Simulation summary

TlMoO2(PO4) (Fddd) / r2SCAN / volume per atom 15.0 Å3/atom; vs measured: volume = 14.89 Å³/atom (diffraction)